Simulation summary

| Compound | Space group | Case | observed | Functional | Remark | Ionization potential [eV] |
|---|---|---|---|---|---|---|
| diamond (C) | - | (110) facet, 7.5 Å slab, dangling bonds saturated with H | - | GGA-PBEsol | - | 3.19 |
| (100) tetragonal InGaAl₂N₄ surface | I4̄ | 6.8 Å thin film | - | HSEsol | - | 5.33 |
| Zn2STe | P3m1 | (11-20) surface, 4.0 Å film | - | HSE06 | - | 6.46 |
| ordered InTe<sub>0.5</sub>Se<sub>0.5</sub> | R3m, #160 | two-dimensional crystal, 1L nanosheet | - | r²SCAN+D3(BJ) | doubtful | 5.58 |
| CdZnTe2 | I-42d | (110) surface, 6.7 Å film | - | GGA-PBEsol | - | 5.25 |
| GaInAsBi | R3m, #160 | (11-20) facet, 6.7 Å thick | - | GGA-PBE | - | 4.47 |
| Al<sub>2</sub>NP | R3m, #160 | (11-20) facet, 6.9 Å thick | - | GGA-PBEsol | - | 5.31 |
| HfO<sub>2</sub> | Pbca, #61 | (001) facet, 15.1 Å thick | - | HSE06@PBE | - | 8.35 |
| SnGeSi | Ima2, #46 | (100) facet, 4.1 Å slab, dangling bonds saturated with H | - | GGA-PBE | - | 4.94 |
| monoclinic Ga<sub>2</sub>O<sub>3</sub> | - | (100) facet, 12.1 Å thick | - | GGA-PBE | - | 7.03 |
| CdO | - | (10-10) film, about 12 Å thick | - | LDA | - | 5.91 |
| 1T-HfSe2 | P-3m1 | sheet, 1 layer | - | MS2 | - | 5.73 |
| α-cristobalite SiO<sub>2</sub> | P4<sub>1</sub>2<sub>1</sub>2, #92 | (001) facet, 8.8 Å thick | SiO2 (amorphous): ionisation energy 9.4 eV | PBE+D3 | - | 7.80 |
| scheelite-type PbWO<sub>4</sub> | - | (001) facet, 11.9 Å thick | - | PBE0@PBE | - | 8.27 |
| CsCl-type RbBr | Pm-3m, #221 | (110) facet, 14.4 Å thick | - | LDA | - | 5.43 |
| Bi3SbTe6 | Cm | sheet, 2 layers | - | PBEsol+D3 | - | 4.75 |
| PbSnSe2 | R-3m | (11-20) surface, 17.3 Å film | - | GGA-PBE | - | 4.50 |
| GeO2 | Pa-3 | (001) surface, 4.8 Å film | - | r²SCAN | - | 7.87 |
| vacancy-ordered double perovskite Cs<sub>2</sub>TiCl<sub>6</sub> | - | (111) facet, 17.6 Å thick | - | GGA-PBE | - | 6.59 |
| GeSc2Te4 | I-4m2 | (100) surface, 8.9 Å film | - | HSE06 | - | 5.07 |
| PbBrI | P3m1, #156 | two-dimensional crystal, 2 layers thick | - | HSE06@PBE | doubtful | 7.32 |
| orthorhombic ZnGeN<sub>2</sub> | - | (010) facet, 9.6 Å thick | - | LDA | - | 6.39 |
| Al2PSb | R3m | (11-20) surface, 18.5 Å film | - | r²SCAN+D3(BJ) | - | 4.92 |
| YNbO4 | P2/c | (001) surface, 8.0 Å film | - | GGA-PBE | - | 7.19 |
| chalcopyrite ZnSnP2 | I-42d | (110) surface, 3.9 Å film | ZnSnP2 (I-42d): ionisation energy 5.2 eV | GGA-PBE | - | 5.29 |
| Mo4S5SeTe2 | Cm | sheet, 2 layers | - | PBE0@PBE | doubtful | 4.88 |
| 3R-MoSSe | R3m, #160 | two-dimensional crystal, 2 layers thick | - | PBE+D3(BJ) | doubtful | 4.40 |
| chalcopyrite CuGaTe2 | I-42d | (110) surface, 4.2 Å film | - | r²SCAN | - | 5.14 |
| ordered In<sub>0.2</sub>Ga<sub>0.8</sub>Sb | R3m, #160 | (11-20) facet, 8.8 Å thick | - | GGA-PBEsol | - | 4.56 |
| Y<sub>2</sub>O<sub>3</sub> | R-3c, #167 | (0001) facet, 12.7 Å thick | - | LDA | - | 3.79 |
| ordered Mg<sub>0.5</sub>Cd<sub>0.5</sub>I<sub>2</sub> | C2/m, #12 | two-dimensional crystal, 2 layers thick | - | PBE+D3(BJ) | - | 6.24 |
| ordered AlP<sub>0.5</sub>As<sub>0.5</sub> | R3m, #160 | (11-20) facet, 11.8 Å thick | - | GGA-PBE | - | 5.61 |